Computed values

Ag₃PS₄ (I4̄2m) was studied in DFT-PBEsol, where its electron effective mass m* equals 0.19 m₀.

HfZrSi (P4/nmm) was studied in DFT-HSE06, where its cell volume per atom equals 19.2 Å^3/atom.

Pd₂AuIn₄ (C2/m) (+4.5% shear strain between [010] and [001]) was studied in MACE-MPA-0 (machine-learned potential), where its frequency of the lowest Γ-point optical mode (negative values denote imaginary frequencies) equals 49.10 cm-1.

Sc₃AlN₄ (R3̄m) (+2% biaxial strain in the (0001) plane) was studied in DFT-PBEsol, where its strain energy E_s equals 12.74 meV/atom and its mean biaxial stress (tension positive) equals 9.742 GPa.

Within DFT-r2SCAN, Mg₂CdHgS₂Se₂ (Pmm2) (+1.5% biaxial strain in the (010) plane) is found to have a frequency of the lowest Γ-point optical mode (negative values denote imaginary frequencies) of 30.15 cm-1, an ε_∞ (isotropic average) of 5.478 and a static refractive index n(0) averaged over directions of 2.341.

alpha-Ti (P6₃/mmc) (+1.5% shear strain between [11-20] and [1-100]) was studied in DFT-r2SCAN, where its frequency of the lowest Γ-point optical mode (negative values denote imaginary frequencies) equals 145.7 cm-1.

Within DFT-HSE06, MnSnAl (P4₂/mmc) (remark: doubtful) is found to have a frequency of the lowest Γ-point optical mode (negative values denote imaginary frequencies) of -32.28 cm-1.

Within optPBE-vdW, Sr₄AsBiO (I4mm) is found to have an electron effective mass m* of 0.25 m₀.

Within DFT-HSE06, β-cristobalite SiO₂ (I4̄2d) (+4.5% biaxial strain in the (110) plane, other dimensions held) is found to have an average distance from each atom to its closest neighbor of 1.614 angstrom, a shortest center-to-vertex distance in the O coordination polyhedron of 1.614 angstrom and a d_max from O to its first coordination shell of 1.614 angstrom.

NaAlMo₂O₈ (P3̄m1) was studied in DFT-PBEsol, where its electron effective mass m* equals 2.56 m₀.

WMo₂ (P4/nmm) was studied in HISS, where its theoretical E_g equals 0.00 eV.

Pb₂O₃ (P2₁/c) (+1% uniaxial strain along [100]) was studied in r2SCAN+rVV10, where its cell volume per atom equals 15.4 Å^3/atom. In experiments on unstrained Pb2O3 (P21/c), the volume is 15.28 Å³/atom (diffraction).

AlS (R3̄m) was studied in r2SCAN+rVV10 (remark: without LO-TO splitting), where its maximum zone-center phonon frequency (no LO-TO splitting) equals 502 cm-1.

Li₄AuI₂Cl (P2/m) was studied in MACE-MPA-0+D3(BJ) (machine-learned potential), where its K_0 equals 27 GPa.

Within rSCAN, kesterite Cu₂ZnGeTe₄ (remark: doubtful: the gap is so narrow that the bands may be crossed or inverted) is found to have a theoretical E_g of 0.03 eV.

Within DFT-HSE06, BaBi₂S₄ (R3̄m) is found to have a theoretical E_g of 1.67 eV.

Within CAM-B3LYP, KTbS₂ (R3̄m) is found to have a largest on-site spin moment of 5.894 Bohr magnetons.

Within DFT-HSE06, Ru₃AgNi₂ (P3m1) (remark: doubtful) is found to have a K_0 of 198 GPa.

In₂Al₂N₃As (Cmm2) was studied in DFT-r2SCAN, where its a equals 6.836 angstrom, its b-axis lattice constant equals 7.181 angstrom, its lattice parameter c equals 5.021 angstrom, its mass density equals 5.396 g/cm³, its average distance from each atom to its closest neighbor equals 2.057 angstrom and its shortest center-to-vertex distance in the N coordination polyhedron equals 1.916 angstrom.

LaInSb₂Te₆ (Imm2) was studied in SG4, where its E_f equals -0.35 eV per atom.

Within DFT (LDA), ScAu2Sb (I4/mmm) is found to have a cell volume per atom of 18.8 Å^3/atom.

Pt₃P₂ (P4̄m2) (on the lattice of Rh3P2) was studied in HSEsol, where its density of states within about 0.2 eV of the Fermi energy equals 0.333 states/eV per atom.

Within DFT-r2SCAN, NaLi2BiBr6 (R-3) is found to have a cell volume per atom of 29.3 Å^3/atom.

NaLi₂Zr₃Rh₃Sn₃ (Imm2) was studied in DFT-HSE06, where its theoretical E_g equals 1.71 eV.